Simulation summary

ordered W₀.₅Mo₀.₅N [P6₃/mmc] by PBEsol (remark: doubtful: the average over energy may be far from the value at the Fermi level itself, and can even change the other way) => average DOS within approximately ±0.4 eV of the Fermi level 0.385 states/eV per atom
TiHfSe4 [P-3m1], Al substituting for Hf, 1 in 4 by rev-vdW-DF2 => ΔE_sub 2.33 eV
Sn₂GeSe₆ [P-31m], 2D sheet, 2 layers by LDA => electron affinity 5.78 eV
Ca₂Pb₃Sn₃ [P-4m2], Y-for-Ca substitution (Y_{Ca}) (next to 4 Pb and 8 Sn), 25% Y by PBEsol (remark: doubtful) => average DOS within approximately ±0.4 eV of the Fermi level 0.458 states/eV per atom
Sr₂HfRuO₆ (100) surface [I4/m], 8.4 Å film by MACE-MPA-0 (machine-learned potential) => surface energy γ 1.18 J m-2
ordered Si₁.₅Ge₀.₅N₂O [P1] by PBEsol => conduction-band effective mass 0.50 m_0
Hg2ZnS2Se [P3m1], (11-20) surface, 8.3 Å film by r²SCAN+D3(BJ)-ATM (remark: doubtful: it includes the strain energy of another functional's geometry) => surface energy γ 0.29 J m-2
FePS3, neutral P vacancy in a sheet, 30-atom cell by HSEsol => electron affinity 4.40 eV
Ti [P6/mmm], (0001) surface, 6.5 Å film by LDA (remark: doubtful: it includes the strain energy of another functional's geometry) => surface energy γ 2.22 J m-2 [measured: Ti (phase not stated): mean surface energy = 1.7 J/m² (high temperature, printed temperature unit doubtful)]
NbMoAl10 [R-3] by SCAN (remark: doubtful: it includes the strain energy of another functional's geometry) => heat of formation -0.28 eV per atom
TaP₄ [C2/c] by MACE-MPA-0 (machine-learned potential) (remark: without LO-TO splitting) => highest-frequency Γ mode without LO–TO splitting 381 1/cm
GeSSe [P3m1], sheet, 2 layers by r²SCAN+D3(BJ) (remark: doubtful) => electron affinity 6.09 eV
CuPt-ordered In₀.₅Ga₀.₅P (11-20) surface, 6.0 Å film by PBEsol => electron affinity 4.86 eV
AlBAs₂ (11-20) surface [R3m], 9.3 Å film by PBE => ionisation energy 4.92 eV
InGaAlP₃ [P3m1], neutral Al self-interstitial (Alᵢ), 24-atom cell, from the pure elements by r2SCAN (remark: doubtful: it includes the strain energy of another functional's geometry) => formation energy E_f 3.13 eV
NbW [Cmmm], (010) surface, 11.2 Å film by WC => work function 4.70 eV
SnSb₂S₂Te₂ (10-11) surface [R-3m], 10.6 Å film by LDA (remark: doubtful: it includes the strain energy of another functional's geometry) => surface energy γ 0.41 J m-2
Mn4CoNiCu2Sb4 [I-42m] by MACE-MPA-0 (machine-learned potential) => heat of formation -0.09 eV per atom
Nb₂GaC [P6₃/mmc], neutral missing Ga atom (v_{Ga}), 32-atom cell, from the pure elements by LDA => formation energy E_f 2.91 eV
TaWO₃ [Cm] by revTPSS => average DOS within approximately ±0.4 eV of the Fermi level 0.308 states/eV per atom
GdCuAs₂ (100) surface [P4/nmm], 7.9 Å film by PBE => surface energy γ 1.00 J m-2
Ni, film, in (111) orientation,, about 10 Å thick, with Fe for the outermost Ni by PBEsol => average DOS within approximately ±0.2 eV of the Fermi level 1.350 states/eV per atom, spin polarisation near the Fermi level -60.58 %, largest local magnetic moment (spin contribution) 2.378 μB
ordered Sn₀.₅Ge₀.₅PbSe₂ [P4/mmm] by PBEsol (remark: doubtful: the cell and its end members may not have kept one structure) => ΔE_mix vs. Pm-3m SnPb₃Se₄ and Pm-3m SnGe₃Se₄ 35.50 meV/atom
double perovskite Cs₂NaInCl₆ (110) surface, 11.1 Å film by r2SCAN => calculated VBM–CBM gap 3.57 eV [measured: bulk Cs2NaInCl6 (Fm-3m): optical gap = 4.9 eV (powder, UV-vis absorption)]